Simulation summary

Q: What does HSE give for a (11-20) slab of Ba3Au (R-3m) (film 13.8 angstroms in thickness)?
A: The density of states within about 0.2 eV of the Fermi level is 1.026 states/eV per atom.

Q: What does HSE give for Si2AsNO (P21)?
A: The density is 3.440 g/cm³, the mean distance to the nearest neighbour is 1.792 Å, the lattice constant a is 5.181 Å, the lattice constant b is 5.365 Å, the lattice constant c is 6.153 Å and the β of the conventional cell is 114.6 °.

Q: What does GGA-PBEsol give for a Hf-for-Ca substitution in Sr5Ca2 (C2/m) (1/8 substitution)?
A: The density of states within about 0.4 eV of the Fermi level is 1.449 states/eV per atom.

Q: What does BEEF-vdW give for Au4In3Sn3 (P3m1)?
A: The formation energy is -0.15 eV per atom.

Q: What does HSE give for a (0 0 1) slab of K2IrO4 (C2/m) (film 11.6 angstroms in thickness) (remark: doubtful)?
A: The computed band gap is 1.28 eV.

In experiments on KTaO3 (Pm-3m), the volume is 12.69 Å³/atom (298 K, diffraction).
Q: What does HSE give for potassium tantalate (R-3)?
A: The volume is 15.3 Å³ per atom.

Q: What does RS-DDH give for an As-for-O substitution (5-fold site) in Ba2LaNbO6 (C2/m) (1/24 substitution) (remark: doubtful)?
A: The computed widest gap near the Fermi level is 1.894 eV.

Q: What does BEEF-vdW give for TiNb5Co4Ni2 (Imm2) (remark: doubtful: it includes the strain energy of another functional's geometry)?
A: The energy of mixing from TiNb5Co6 and TiNb5Ni6 in the Immm structure is 4.461 meV/atom.

Task: estimate the HSE result for a Mn-for-Mg substitution (next to 4 Mg and 12 Zn) in Mg3IrZn8 (P3m1) (1/9 substitution).
Answer: density of states within about 0.4 eV of the Fermi level 0.216 states/eV per atom, spin polarisation near the Fermi level -10.60 %, net spin moment of the cell 2.942 μB and largest spin moment on one atom 4.398 μB

Q: What does HSE give for a neutral Sr vacancy (6-fold site) in Sr8In2P (P-1) (33-atom cell, from the pure elements) (remark: doubtful: it includes the strain energy of another functional's geometry)?
A: The formation energy is 1.65 eV.

Task: estimate the r²SCAN result for a (1 1 0) slab of Ta5WC6 (C2/m) (film 8.9 angstroms in thickness).
Answer: density of states within about 0.2 eV of the Fermi level 0.383 states/eV per atom

Q: What does MACE-MPA-0+D3(BJ) (machine-learned potential) give for a (0 1 0) slab of Zn2SeTe (Cm) (film 6.2 angstroms in thickness)?
A: The surface energy is 0.47 J/m².

Q: What does HSE12 give for a (1 0 0) slab of Ti6CN2O3 (C2/m) (film 6.4 angstroms in thickness)?
A: The computed band gap is 0.00 eV.

Task: estimate the r²SCAN result for a neutral vacancy on the Te sublattice in In2AlTe4 (I-42m) (28-atom supercell).
Answer: density of states within about 0.4 eV of the Fermi level 0.235 states/eV per atom

Q: What does DFT-LDA give for a (1 0 0) slab of In4PAs2Sb (I-42m) (film 9.2 angstroms in thickness) (remark: doubtful: it includes the strain energy of another functional's geometry)?
A: The surface energy is 1.01 J/m².

Task: estimate the GW (G0W0 from HSE06) result for InGaAlN3 (Cc).
Answer: computed widest gap near the Fermi level 3.223 eV and computed gap between filled and empty levels 3.223 eV

Task: estimate the r²SCAN result for the (101) surface of VPt3Zn2 (P4/mmm) (10.7 Å film).
Answer: work function 4.79 eV

Task: estimate the HSE result for a neutral Ir-on-Rh antisite defect in Y2IrRh (P4/mmm) (32-atom simulation cell, with respect to the elemental phases) (remark: doubtful: it includes the strain energy of another functional's geometry).
Answer: formation energy 0.24 eV

Q: What does r2SCAN+D3(BJ) give for a neutral vacancy on the Ir sublattice (site 1 of 3) in Ir3PtGe4 (Pm) (32-atom simulation cell, with respect to the elemental phases) (remark: doubtful: it includes the strain energy of another functional's geometry)?
A: The formation energy is 1.04 eV.

Task: estimate the rVV10 result for HfZrS2Se2 (C2/m).
Answer: volume 24.6 Å³ per atom

Task: estimate the HSE result for Cd6HgS4Se3 (R3m).
Answer: computed widest gap near the Fermi level 1.358 eV and computed gap between filled and empty levels 1.358 eV

Task: estimate the HISS result for P substituting for Se (site 1 of 4) in HfSn3Se8 (P-1) (1 in 16).
Answer: computed widest gap near the Fermi level 0.280 eV, computed gap between filled and empty levels 0.280 eV, net spin moment of the cell 1 μB and largest spin moment on one atom 0.432 μB

Task: estimate the GGA-PBEsol result for a (0 0 1) slab of CaIrP (P213) (film 12.3 angstroms in thickness).
Answer: density of states within about 0.2 eV of the Fermi level 0.497 states/eV per atom

Q: What does GGA-PBEsol give for a Bi-for-Al substitution in aluminum nitride (1/36 substitution)?
A: The substitution energy is 6.87 eV.